First-principles data

formula & space group & system & measured & functional & result \\
\hline
CS14 & R-3m & at 1 GPa & CS14 (R-3m) at ambient pressure: volume = 25.30 Å³/atom (diffraction) & rev-vdW-DF2 & volume 23 Å³/atom \\
BeTl$_{2}$GeTe$_{4}$ & Fmm2 & - & - & DFT-HSE06 & calculated band gap E$_{g}$ 0.2 eV \\